Calculated properties

Within HSE06@PBE, wurtzite silicon carbide is found to have a computed band gap of 3.19 eV. When it is measured, the band gap is 3.2 eV (2H).
Within GFN1-xTB (tight binding), SnSi₄C₅ [R3m] is found to have a computed band gap of 1.84 eV.
Within HSE06@PBE, a 2D sheet of 3R-molybdenum diselenide [R3m] (3 layers) is found to have a computed band gap of 1.38 eV. Measurements on MoSe2 (R3m) find an optical gap of 1.54 eV (nanostructure, 1 layer, photoluminescence).
Al₅PSb₄ [Imm2] was studied in PBEsol, where its computed band gap equals 0.65 eV.
Bi₂HfSrSb₄ [P4/mmm] was studied in LDA, where its computed band gap equals 0.00 eV.
The (112̄0) surface plane of ZnCdO₂ [P3m1] (5.1 Å film) was studied in r2SCAN, where its computed band gap equals 1.40 eV.
Ba2N [R-3m] was studied in WC, where its computed band gap equals 0.00 eV. Measurements on it find a band gap of 0 eV (metallic, no gap).
Within PBE0@PBE, a sheet of Mo2TeS3 [Cm] (1 layer) is found to have a computed band gap of 2.66 eV.